DFT results

According to GFN1-xTB (tight binding), InGaN2 in P3m1, #156 (-0.5% strain applied along the [11-20] axis) (remark: without LO-TO splitting) has a top zone-centre optical mode of 466 1/cm.
At the DFT-PBE level, RbBr in Fm-3m, #225 (cell parameters taken from KBr) (remark: without LO-TO splitting) shows a top zone-centre optical mode of 105 1/cm. In experiments on RbBr (Fm-3m), the highest zone-centre phonon is 88 cm⁻¹ (film, far-infrared transmission).